Simulation summary

When a neutral Se interstitial (Se_i) in ZrSeF2 in P4/mmm (32-atom cell) is calculated with LDA, the computed largest eigenvalue gap in the neighborhood of the Fermi level is 0.596 eV and the computed energy separation between the highest filled and lowest empty states is 0.596 eV.
We ran rev-vdW-DF2 on a sheet of AlSe (aluminum selenide) in C2/m (2 layers) and found that its valence band maximum below the vacuum level is 5.23 eV.
When the zinc blende SnC (110) surface (5.4 Å film, hydrogen-capped) is calculated with r2SCAN, the valence band maximum below the vacuum level is 4.83 eV.
When the bcc Fe (111) surface in Im-3m (5.6 Å film) is calculated with PBEsol, the surface formation energy is 3.24 J/m2. Measurements on Fe (bcc, Im-3m) find a mean surface energy of 2.1 J/m².
When the Cd3SSe2 (100) surface in I-4m2 (6.5 Å film) is calculated with r2SCAN, the mean nearest-neighbour distance is 2.558 angstrom, the slab thickness between the outermost nuclei is 4.689 angstrom and the minimum atomic pair distance r_min is 2.485 angstrom.
When a neutral Mo vacancy in WMoO6 in P4mm (32-atom cell) is calculated with rev-vdW-DF2 (remark: doubtful: the moment doesn't fit the electron count, so bands are partly filled on this k-mesh), the total magnetic moment per cell is 0.890 Bohr magnetons and the maximum spin magnetic moment on a single atom is 0.129 Bohr magnetons.
When the In3PAsSb (100) surface in Imm2 (8.7 Å film) is calculated with LAK, the valence band maximum below the vacuum level is 4.91 eV.
When a sheet of SnGeS2Se2 in Pm (3 layers) is calculated with PBE+D3(BJ), the cleavage energy E_cl is 0.37 J/m2.
When the neutral F vacancy (V_F) (1-fold site) in PbF4 (lead fluoride) in I4/mmm (25-atom cell) is calculated with r2SCAN+rVV10 (remark: doubtful), the computed largest eigenvalue gap in the neighborhood of the Fermi level is 1.058 eV.
We ran PBE on the neutral Cd vacancy (V_Cd) (11-fold site) in intermetallic Au5Cd8 in I-43m (26-atom cell, Cd-rich) (remark: doubtful) and found that its ΔE_f is 0.26 eV.
When a sheet of BP in P63/mmc (2 layers) is calculated with HSE06 (remark: doubtful: the k-points may have missed a band edge, or a crossing of bands), the computed energy band gap is 0.84 eV. As measured, bulk BP (F-43m) has a band gap of 2.0 eV (298 K).
When intermetallic IrBi2 in P21/c is calculated with PBEsol, the cell parameter a is 6.901 angstrom, the lattice parameter b is 6.807 angstrom, the lattice parameter c is 6.997 angstrom, the mass density is 13.75 g/cm3, the mean nearest-neighbour distance is 2.713 angstrom and the cell angle beta (conventional cell) is 116.3 deg. In experiments on IrBi2 (P21/c), a = 6.901, b = 6.788, c = 6.962 Å (powder, cell quoted from ICSD 424397, on the paper's own axes).
When In3GaTeSe3 in Cm is calculated with PBE+D3(BJ), the volume is 29.5 A^3/atom.
We ran SCAN on BaCaLiMgZn2 in Pm (remark: doubtful: it includes the strain energy of another functional's geometry) and found that its BaCaMg2Zn2–BaCaLi2Zn2 mixing energy (Amm2 endmembers as reference) is -2.151 meV/atom.
We ran optB88-vdW on the intermetallic RuCuAl4 (100) surface in I422 (11.9 Å film) (remark: doubtful: it includes the strain energy of another functional's geometry) and found that its surface formation energy is 1.64 J/m2.
When the neutral In vacancy (V_In) in ScInN2 (scandium indium nitride) in R-3m (28-atom cell) is calculated with r2SCAN, the average displacement of first-nearest-neighbor atoms away from the defect site is 0.127 angstrom and the maximum host-atom displacement is 0.128 angstrom.